Computed values

Q: What does r2SCAN give for trigonal Ca2C3H3IBr3 (P-3, No. 147)?
A: The calculated density is 3.08 g/cc, the energy above the lowest-energy combination of other phases is 29 meV/atom and the cohesion energy is 4.42 eV per atom.

Q: What does an estimate of Ce³⁺'s light (PBEsol ΔSCF and a learned potential's force constants, scaled to measurement) give for tetragonal Sr3SiO5 (P4/ncc, No. 130)?
A: The predicted energy of the 5d–4f luminescence of Ce³⁺ is 2.69 eV.

Q: What does r2SCAN+rVV10 give for tetragonal RbNa2Y3Hg6 (P4/nmm, No. 129)?
A: The total magnetic moment per atom is 0.00 μB/atom.

Q: What does r2SCAN give for monoclinic AuTh2Nb3O12 (C2/c, No. 15)?
A: The formation energy per atom is -3.03 eV per atom.

Task: estimate the r2SCAN result for rhombohedral Ca3(BO3)2 (R-3c, No. 167).
Answer: total magnetic moment per atom 0.00 μB/atom

Task: estimate the r2SCAN result for tetragonal NiTaWO6 (P42nm, No. 102).
Answer: total magnetic moment per atom 0.00 μB/atom

Q: What does r2SCAN+rVV10 give for corundum-type In2O3?
A: The bulk elastic modulus is 181 GPa.
Experimentally, it has a bulk modulus of 215.1 GPa (hexagonal).

Q: What does r2SCAN give for trigonal Zn7BeTeSe7 (P3m1, No. 156)?
A: The formation energy per atom is -0.79 eV per atom.

Task: estimate the r2SCAN result for the (10-11) rhombohedral Ba9Pd6N2 surface (R-3, No. 148).
Answer: surface energy σ 0.54 J/m2

Q: What does r2SCAN give for the (0 1 1) orthorhombic Ca2VO4 surface (Pbam, No. 55)?
A: The surface energy σ is 0.83 J/m2.

Task: estimate the r2SCAN result for monoclinic K2Mg5B4N8 (C2/c, No. 15).
Answer: calculated density 2.01 g/cc, energy above the lowest-energy combination of other phases 32 meV/atom and cohesion energy 4.84 eV per atom

Task: estimate the r2SCAN result for the (10-14) rhombohedral ZrTaN2 surface (R-3m, No. 166) (slab: large).
Answer: Ead of H using r²SCAN -0.55 eV

Q: What does HSE06 give for chalcopyrite AgGaS2?
A: The calculated band gap is 2.25 eV.
Measurements on it find a band gap of 2.75 eV (298 K).

Q: What does optB86b-vdW give for triclinic Ga6SbIO14F2 (P1, No. 1)?
A: The calculated density is 6.08 g/cc and the energy above the lowest-energy combination of other phases is 28 meV/atom.

Task: estimate the G0W0 with spin-orbit coupling result for tetragonal ordered BeTe0.5Se0.5 (I-42d, No. 122).
Answer: calculated band gap 3.42 eV

Q: What does r2SCAN+rVV10 give for the (001) surface of KCoGa4 (Pmma) (no spin)?
A: The surface energy σ is 0.48 J/m2.

Q: What does r2SCAN give for InBH4 (P42/nmc)?
A: The calculated density is 2.80 g/cc, the energy above the lowest-energy combination of other phases is 86 meV/atom and the cohesion energy is 2.97 eV per atom.

Task: estimate the r2SCAN result for the (1 0 0) orthorhombic BiTa29N50 surface (Amm2, No. 38) (remark: may be polar).
Answer: surface energy σ 1.64 J/m2

Task: estimate the r2SCAN result for cubic Pd6Pb2B (Fm-3m, No. 225).
Answer: formation energy per atom -0.28 eV per atom

Task: estimate the r2SCAN+rVV10 result for tetragonal CsRb5Mg5Br2Cl14 (I4mm, No. 107).
Answer: mean atomic volume 26.1 Å³ per atom

Task: estimate the r2SCAN result for Hf4CN (R-3m).
Answer: bulk elastic modulus 164 GPa

Q: What does r2SCAN+rVV10 give for Ge3As2Te6 (R-3m)?
A: The shear modulus G is 30 GPa and the tensile modulus is 72 GPa.

Task: estimate the r2SCAN+rVV10 result for trigonal Nb8C4Cl7 (P3m1, No. 156).
Answer: total magnetic moment per atom 0.00 μB/atom

Task: estimate the r2SCAN+rVV10 result for rhombohedral Sc2PdSb2 (R3m, No. 160).
Answer: formation energy per atom -1.09 eV per atom

Q: What does r2SCAN give for rhombohedral TlLuCl6 (R-3, No. 148)?
A: The mean atomic volume is 26.5 Å³ per atom.

Task: estimate the r2SCAN result for the (3 0 -1) monoclinic Sc2Nb2N5H surface (C2, No. 5).
Answer: non-dissociative NH3 adsorption energy with the r2SCAN functional -0.88 eV

Task: estimate the HSE06 result for cubic ordered In0.125Ga0.875Sb (F-43m, No. 216).
Answer: calculated band gap 0.62 eV

Task: estimate the r2SCAN result for monoclinic Ga(OH)2Cl (C2/m, No. 12).
Answer: calculated density 3.23 g/cc, energy above the lowest-energy combination of other phases 25 meV/atom and cohesion energy 3.81 eV per atom

Q: What does r2SCAN give for tetragonal CaMg9Si10As20 (I-4, No. 82)?
A: The mean atomic volume is 23.7 Å³ per atom.

Task: estimate the r2SCAN result for Ta2Nb2Ni2Pt3 (Cmmm).
Answer: mean atomic volume 15.0 Å³ per atom

Task: estimate the vdW-DF3-opt2 result for CuNb8Si2S16F6 (R3m).
Answer: mean atomic volume 19.5 Å³ per atom

Task: estimate the r2SCAN result for the (0 0 1) monoclinic Re2O7 surface (P21/m, No. 11).
Answer: surface energy σ 0.07 J/m2